tetragonal SnGa2ZnN4 [I-4, tetragonal], neutral Zn_Sn center, 40-site supercell
functional: DD-PBE0
remark: doubtful: the run may have ended in a false, metastable or unconverged electronic or spin state
computed gap between filled and empty levels: 0.000 eV

SrScP, (100) film, about 10 Å thick (on the ordered crystal's own axes), with Y for the outermost Sc
functional: HSE12s+SOC
computed band gap: 0.00 eV

monoclinic NiRh2YB [P2/m, monoclinic], Ga_B center, 1-in-6 replacement
functional: HSE06
substitution energy: 1.88 eV

tetragonal TiSc4Sb5(100) [I4/mmm, tetragonal], 8.1 Å thick film
functional: WC
remark: doubtful: it includes the strain energy of another functional's geometry
surface energy: 1.16 J/m2

monoclinic SrSbO2Cl(010) [P2_1/m, monoclinic], 12.5 Å thick film
functional: HSE06
mean distance to the nearest neighbour: 2.253 Å
distance between the film's outermost nuclei: 10.87 Å
shortest distance between two atoms: 1.910 Å

trigonal Pb2MgS2Se(11-20) [P3m1, trigonal], 10.1 Å thick film
functional: PBEsol
ionization energy: 4.54 eV

Fe2NiAl3 [P4/mmm], Ga substituting for Al (next to 6 Al, 4 Fe and 4 Ni), 1 in 12
functional: PBEsol+DMFT
largest lasting moment of a d shell in the paramagnet: 0.468 μB
largest instantaneous moment of a d shell: 1.688 μB

tetragonal Al2GaN3 [P4/nmm, tetragonal], P_N center (next to 5 Al and 1 Ga), 1-in-24 replacement
functional: evGW@r2SCAN
computed widest gap near the Fermi level: 2.872 eV
computed gap between filled and empty levels: 2.872 eV
lab value: Al2GaN3 (alloy, P63mc): band gap 4.87 eV (film, optical transmittance and reflectance)

In2GaAs2Sb [I-4m2]
functional: r2SCAN
volume: 28.6 Å³/atom

Cs4CdZnPb2 [C2/m], neutral Cd vacancy, 32-atom cell, from the pure elements
functional: PBEsol
defect formation energy: 0.88 eV

rhombohedral ZnLaSbS [R-3m, rhombohedral], Sc_La center, 1-in-8 replacement
functional: r2SCAN
lattice constant a: 4.570 Å
lattice constant c: 35.27 Å
mean distance from the doped site to its 4 nearest neighbours: 2.485 Å
change in volume per atom: -1.565 %

Mg3V2O8 [Cmce], Ru substituting for V, 1 in 4
functional: r2SCAN
substitution energy: 7.34 eV

SbSe2 [P-3m1], sheet, 1 layer
functional: r2SCAN+D3(BJ)
mean distance to the nearest neighbour: 2.767 Å
height between the outermost atoms: 3.304 Å
lattice constant a: 3.843 Å

monoclinic CuI2O6 [P2_1/m, monoclinic]
functional: DD-RSH-CAM
remark: doubtful
computed widest gap near the Fermi level: 5.340 eV

Mo8Ru [I4/mmm]
functional: PBEsol
volume: 15.2 Å³/atom

orthorhombic Ga8Au3Ag3Sr2 [Immm, orthorhombic]
functional: PBEsol
energy of formation: -0.33 eV/atom

ZrRu2Si2 [I4/mmm], neutral Si vacancy, 25-atom cell
functional: r2SCAN
density of states within about 0.4 eV of the Fermi level: 0.482 states/eV per atom

orthorhombic Rh3V2 [Immm, orthorhombic]
functional: MACE-MPA-0 (machine-learned potential)
volume: 13.8 Å³/atom

rhombohedral ordered Hf0.5Ti0.5N(11-20) [R-3m, rhombohedral], 9.3 Å thick film
functional: HSE06
work function: 2.62 eV

tetragonal Ga3Ti2 [P4/m, tetragonal]
functional: HSE06
remark: doubtful: it includes the strain energy of another functional's geometry
energy of formation: -0.52 eV/atom

orthorhombic NiFe5B6 [Amm2, orthorhombic], neutral V_Fe center (site 1 of 3), 36-site supercell
functional: BEEF-vdW
density of states within about 0.4 eV of the Fermi level: 0.624 states/eV per atom
spin polarisation near the Fermi level: -34.41 %
net spin moment of the cell: 11.66 μB
largest spin moment on one atom: 1.223 μB

SrPdNiGa5 [Imm2], (010) surface, 17.8 Å film
functional: LDA
remark: doubtful: it includes the strain energy of another functional's geometry
surface energy: 1.32 J/m2

A15 triniobium germanide [Pm-3n, cubic], As_Nb center, 1-in-24 replacement
functional: r2SCAN
density of states within about 0.4 eV of the Fermi level: 0.799 states/eV per atom

cubic Mo4HfSc [F-43m, cubic], neutral V_Sc center, pure-element reservoirs, 24-atom supercell
functional: HSE06
remark: doubtful: it includes the strain energy of another functional's geometry
defect formation energy: 5.90 eV